We ran rSCAN on TiGeO<sub>4</sub> (Cmmm) and found that its average volume per atom is 10 Å3/atom. We ran PET-OMat-S (machine-learned potential) on PdPt5Cu2 (I4/mmm) (remark: without LO-TO splitting) and found that its highest Γ-point phonon frequency is 228 cm^-1. When HfMo3S6Te2 (P3m1) is calculated with rVV10 (remark: without LO-TO splitting), the highest Γ-point phonon frequency is 407 cm^-1. When ScTiCu<sub>4</sub>Al<sub>2</sub> (P4/mmm) is calculated with DFT-PBEsol, the K<sub>0</sub> is 133 GPa. We ran DFT-HSE06 on MgO (Fm-3m) and found that its average volume per atom is 9 Å3/atom. Measurements on it find a volume of 9.44 Å³/atom (diffraction). When Ag<sub>3</sub>SnF<sub>7</sub> (Cm) (pressure: 2 GPa) is calculated with DD-PBE0, the calculated smallest valence-to-conduction band gap at the same k-point is 4.147 eV. When ordered In<sub>0.6</sub>Al<sub>0.4</sub>P<sub>0.6</sub>As<sub>0.4</sub> (Imm2) is calculated with WC, the average volume per atom is 25 Å3/atom. When YRuAl (P-62m) is calculated with DFT-r2SCAN, the average volume per atom is 19 Å3/atom.